DFT results

Cl₅Hf₂O [I4/mmm, tetragonal], (001) biaxial strain, ε = +1%; DFT-HSE06; density of states within about 0.2 eV of the Fermi energy 0.257 states/eV per atom
AuInSb [F4̄3m, cubic]; SevenNet-0 (machine-learned potential); lowest zone-center optical phonon frequency (negative if imaginary) 68.41 cm-1
fluorite-type O₂Sn; DFT-PBEsol; V/N 10.9 Å3/atom; vs experiment: O2Sn (P42/mnm): volume = 11.92 Å³/atom (diffraction)
CoH₆K₂Mg [P3̄m1, trigonal], P = 5 GPa; AM05; density of states within about 0.2 eV of the Fermi energy 0.285 states/eV per atom
fluorite-type SiO2 [Fm-3m]; BKS (force field); energy difference ΔE with respect to the C2/m phase 781.0 meV atom⁻¹
La₂O₅Si [C2/c, monoclinic], (001) biaxial strain, ε = +1.5%; DFT-PBEsol; electron effective mass 0.69 m0
CoIr₂Mo [Ama2, orthorhombic], +2% axial strain in the [100] direction; DFT-r2SCAN; V/N 13.9 Å3/atom
CrOsRu₄Ta₆ [Immm, orthorhombic], P = 1.5 GPa; DFT-HSE06; V/N 15.3 Å3/atom